First-principles data

When La₂RuTiO₆ (R3̄) is calculated with PET-OMat-S (machine-learned potential), the min. optical phonon freq. at Γ (imag. as negative) is 73.06 cm^-1. We ran MACE-MPA-0 (machine-learned potential) on TiPt₃Al₈ (C222) and found that its formation energy is -0.52 eV per atom. We ran r²SCAN on TiIrSi₂ (P2₁/m) and found that its V/N is 14.2 Å³ per atom. When bcc V is calculated with MACE-MPA-0 (machine-learned potential), the polycrystalline longitudinal elastic wave velocity vl is 5.759 km/s, the S-wave velocity of the polycrystalline material is 1.780 km/s and the Debye temperature (elastic) is 255.4 K. In experiments on V (Im-3m), the longitudinal speed of sound is 6.02 km/s, the transverse speed of sound is 2774 m/s (293 K) and the Debye temperature is 380 K (calorimetric, low-temperature limit). When SnSi₄C₅ (I4̄m2) is calculated with GGA-PBE (remark: doubtful), the average high-frequency dielectric constant is 7.585 and the static refractive index n(0) averaged over directions is 2.754. When cubic PbTiO₃ (Pm3̄m) is calculated with r²SCAN, the V/N is 12.2 Å³ per atom. As measured, PbTiO3 (P4mm) has a volume of 12.66 Å³/atom (90 K, diffraction). When Hf₂SSe₃ (P3m1) is calculated with DFT-LDA, the V/N is 22.6 Å³ per atom. When Ba₃AsPO₈ (R3m) (under uniaxial strain of +1.5% in the [0001] direction) is calculated with HSE06@PBE, the calculated bandgap is 6.35 eV. When 3R-MoS₂ ((0001)-plane biaxial strain: +1%, cell clamped out of plane) is calculated with HSE06@PBE, the calculated bandgap is 1.24 eV. When Rb2Fe2Ge2O7 (Cm) is calculated with PBE+U, the magnetization M is 0.61 Bohr magnetons per atom. When NaInO₂ (R3̄m) (+2.4% equibiaxial strain in (0001)) is calculated with GGA-PBE, the conduction-band effective mass is 0.25 m₀. When BaPbSr₂Hf₄O₁₂ (I4/mmm) (at p = 15 GPa) is calculated with PBE0@PBE, the calculated lowest direct bandgap is 6.174 eV. We ran GGA-PBEsol on SiC₇ (P4̄3m) (+2% equibiaxial strain in (001)) and found that its min. optical phonon freq. at Γ (imag. as negative) is 515.5 cm^-1 and its average high-frequency dielectric constant is 6.590. We ran GGA-PBE on MnZnSb2O7 (C2) (-1.6% uniaxial strain along [010]) and found that its calculated bandgap is 0.00 eV. When Y₂Al₃BN₆ (Cm) (at p = 1.5 GPa) is calculated with GGA-PBE, the cell parameter a is 12.21 angstrom, the unit cell dimension b is 3.159 angstrom, the lattice parameter c is 7.649 angstrom, the calculated density is 3.986 g cm⁻³, the mean nearest-neighbour (NN) spacing is 1.836 angstrom and the shortest Al–neighbor distance in the first coordination shell is 1.847 angstrom. When TiSi (Cmmm) (under uniaxial strain of +0.8% in the [001] direction) is calculated with GGA-PBEsol (remark: without LO-TO splitting), the top zone-centre optical mode is 359 cm^-1. When CaSrCuO₃ (Imm2) is calculated with PBE+rVV10L (remark: doubtful: it includes the strain energy of another functional's geometry), the formation energy is -2.17 eV per atom. We ran GGA-PBE on AlNbO₄ (Cmmm) (under uniaxial strain of +1% in the [001] direction) (remark: without LO-TO splitting) and found that its top zone-centre optical mode is 805 cm^-1. We ran GGA-PBE on Nb₂Se₅ (I4/mmm) (at p = 2 GPa) and found that its density of states within about 0.2 eV of the Fermi energy is 0.517 states/eV per atom. When LuIn₂GaO₆ (R3) is calculated with GGA-PBEsol, the calculated bandgap is 1.89 eV. When KGaSe2 (I-42d) (+0.8% biaxial strain in the (001) plane) is calculated with GLLB-SC, the calculated bandgap is 3.21 eV. We ran GGA-PBE on WC-type TaN (under uniaxial strain of +3.6% in the [0001] direction) and found that its density of states within about 0.2 eV of the Fermi energy is 0.034 states/eV per atom, its E(ε) − E(0) is 31.34 meV atom⁻¹ and its applied uniaxial stress (σ > 0 for tension) is 24.99 GPa. We ran GGA-PBEsol on Ag₂InSbO₅ (P4mm) and found that its density of states within about 0.2 eV of the Fermi energy is 0.524 states/eV per atom. When CuIO₃ (P6₃) is calculated with GGA-PBEsol, the calculated density is 5.639 g cm⁻³, the mean nearest-neighbour (NN) spacing is 1.882 angstrom, the cell parameter a is 5.632 angstrom and the ⟨dNN⟩ (Cu site, 6-fold coordination) is 2.345 angstrom.